{"formula": "rock-salt ScN", "sg": "Fm-3m", "case": "on the r2SCAN structure", "measured": "formation enthalpy -285 kJ/mol (298 K)", "xc": "RPA", "formation energy [eV/atom]": -2.10}
{"formula": "Zn3As2", "sg": "P42/nmc", "measured": "volume 20.33 Å³/atom (diffraction)", "xc": "r2SCAN meta-GGA", "volume [Å³/atom]": 20.3}